Calculated properties

[HSE06+D3] alpha-KrF2, at p = 0.5 GPa: volume = 19 Å^3/atom
[DFT-HSE06] wurtzite ZnTe: volume = 29 Å^3/atom; vs expt.: volume 27.59 Å³/atom (diffraction)
[DFT-r2SCAN] cubic Pb2ZnWO6 [Fm-3m]: volume = 13 Å^3/atom
[optB88-vdW] rhombohedral COTe [R3m], [11-20] axis strained uniaxially by -1%: volume = 27 Å^3/atom